{"formula": "LiCu2Pd2In", "sg": "Imm2", "case": "1 + 1 superlattice", "xc": "PBEsol", "volume [Å³/atom]": 15.1}
{"formula": "InGaSe3", "sg": "R3m, #160", "xc": "r2SCAN", "remark": "doubtful: it includes the strain energy of another functional's geometry", "formation energy [eV/atom]": -0.67}
{"formula": "RuPtCoNi2Al3", "sg": "R3m", "case": "2 + 2 superlattice", "xc": "vdW-DF-cx", "magnetic moment [μB/atom]": 0.22}
{"formula": "FeCoZnSi", "sg": "Pmma, #51", "case": "(2,2) superlattice", "xc": "PBEsol", "formation energy [eV/atom]": -0.36}
{"formula": "MnIr2Co", "sg": "P4/mmm, #123", "xc": "mBEEF", "calculated band gap [eV]": 0.00}
{"formula": "delafossite CuAlO2", "sg": "R-3m", "xc": "TASK", "median energy of the optical transitions [eV]": 5.620}
{"formula": "Mg2Cd2CoCu3", "sg": "P4mm, #99", "case": "(1,1) superlattice", "xc": "HSE06", "density of states within about 0.4 eV of the Fermi level [states/eV per atom]": 0.256, "spin polarisation near the Fermi level [%]": -6.08, "largest spin moment on one atom [μB]": 1.910}
{"formula": "B2 RuAl", "sg": "Pm-3m", "xc": "LDA", "remark": "doubtful: it includes the strain energy of another functional's geometry", "formation energy [eV/atom]": -0.64, "experimental value": "formation enthalpy = -109 kJ/mol (calorimetry)"}
{"formula": "K2Al2SeS3", "sg": "Cm, #8", "xc": "PET-OMAD-S+D3(BJ) (machine-learned potential)", "formation energy [eV/atom]": -1.29}
{"formula": "Ni2B", "sg": "I4/mcm, #140", "xc": "MACE-MPA-0 (machine-learned potential)", "volume [Å³/atom]": 8.8, "experimental value": "volume = 8.82 Å³/atom (diffraction)"}
{"formula": "TiMnCo4Sn2", "sg": "P4/nmm, #129", "case": "(2,2) superlattice", "xc": "PBEsol", "magnetic moment [μB/atom]": 0.88}
{"formula": "PbAt2", "case": "sheet, bilayer, 180° twist, At on top of At", "xc": "SCAN+rVV10", "ionization potential [eV]": 5.93}
{"formula": "PtSnO", "sg": "Pca2_1, #29", "xc": "LAK", "remark": "doubtful: it includes the strain energy of another functional's geometry", "formation energy [eV/atom]": -0.83}
{"formula": "Mg2PdAl", "sg": "P6_3/mmc, #194", "xc": "r2SCAN-L", "density of states within about 0.4 eV of the Fermi level [states/eV per atom]": 0.318}
{"formula": "SiP", "case": "sheet", "xc": "r2SCAN+D3(BJ)", "electron affinity [eV]": 4.49}
{"formula": "SrPt2GeSi", "sg": "P4/nmm, #129", "xc": "WC", "remark": "doubtful: the cells may differ in a second way, such as a distortion that only some of them made, so their differences needn't come from the stated change", "density of states within about 0.4 eV of the Fermi level [states/eV per atom]": 0.477}